Simulation summary

Within r2SCAN meta-GGA, SnAu3Ag (space group C2/c, No. 15) is found to have an energy of formation of -0.03 eV/atom.
Within GGA-PBEsol, Hf5In2Sn (space group I4/mmm) is found to have an energy of formation of -0.29 eV/atom.
ordered Cs1.5Rb0.5Se (space group P-4m2, No. 115) was studied in optB88-vdW, where its energy of formation equals -1.18 eV/atom.
AgRbCs4O2Se (space group P4/mmm, No. 123) was studied in GGA-PBEsol, where its energy of formation equals -1.01 eV/atom.
Within GGA-PBEsol, In2Pd5Mg (space group I4/mmm, No. 139) is found to have an energy of formation of -0.53 eV/atom.
WTa2Si2C5 (space group R3m) was studied in HSE06 hybrid DFT (remark: doubtful: it includes the strain energy of another functional's geometry), where its energy of formation equals 0.17 eV/atom.
Within r2SCAN meta-GGA, MgZrPt4Ga2 (space group Amm2) is found to have an energy of formation of -0.89 eV/atom.
Within HSE06 hybrid DFT, ZnCdMg2Te4 (space group I-42m, No. 121) is found to have an energy of formation of -0.81 eV/atom.
Ga2Ir3Ti5 (space group P3m1, No. 156) was studied in DFT-LDA (remark: doubtful: it includes the strain energy of another functional's geometry), where its energy of formation equals -0.36 eV/atom.
Within PET-OMat-S (machine-learned potential), CuAlBaTe2Se (space group Cmc21, No. 36) is found to have an energy of formation of -0.78 eV/atom.
Al3Au8Mg4Si (space group Pm-3m, No. 221) was studied in r2SCAN+rVV10, where its energy of formation equals -0.38 eV/atom.
Within r2SCAN meta-GGA, Hg5Zn2Te7 (space group R-3m) is found to have an energy of formation of -0.09 eV/atom.
AlCu5Co2 (space group R-3m, No. 166) was studied in r2SCAN meta-GGA (remark: doubtful: it includes the strain energy of another functional's geometry), where its energy of formation equals 0.07 eV/atom.
In the lab, ZrSiO4 (zircon, I41/amd) shows a formation enthalpy of -2034.2 kJ/mol (298.15 K). Within SevenNet-l3i5 (machine-learned potential), ZrSiO4 (zirconium orthosilicate) (space group R-3m, No. 166) is found to have an energy of formation of -2.38 eV/atom.
Within GAM, BiInSb2O8 (space group I-4, No. 82) is found to have an energy of formation of -1.24 eV/atom.
Within HSE06 hybrid DFT, YRu2AsP (space group I4mm) (remark: doubtful: it includes the strain energy of another functional's geometry) is found to have an energy of formation of -1.10 eV/atom.
ZrMoS2Te2 (space group P3m1) was studied in RPA@r2SCAN, where its energy of formation equals -0.86 eV/atom.
Within PET-OMat-S (machine-learned potential), Zn6Pb2Se4Te3S (space group Fmm2, No. 42) is found to have an energy of formation of -0.51 eV/atom.
Al4Ga2N3As3 (space group Cm, No. 8) was studied in MACE-MPA-0 (machine-learned potential) (remark: doubtful: it relaxed to a cell whose proportions differ from the given one's by over 8%), where its energy of formation equals -0.52 eV/atom.
NiCoLa2C (space group P4/mmm, No. 123) was studied in HSE06 hybrid DFT, where its energy of formation equals -0.06 eV/atom.
In experiments on AuCu3 (Pm-3m), the formation enthalpy is -28.45 kJ/mol (quoted from Orr). Within SevenNet-0 (machine-learned potential), auricupride (AuCu3) is found to have an energy of formation of -0.02 eV/atom.
Within SG4, Y3AlTe6 (space group R-3) is found to have an energy of formation of -1.08 eV/atom.
Measurements on FeS (phase not stated) find a formation enthalpy of -95.06 kJ/mol, or -0.4926 eV/atom (298 K). FeS (ferrous sulfide) (space group P63/mmc, No. 194) was studied in DFT-LDA, where its energy of formation equals -0.60 eV/atom.
Within vdW-DF3-opt1, AlZr2C MAX phase (space group P63/mmc, No. 194) is found to have an energy of formation of -0.74 eV/atom.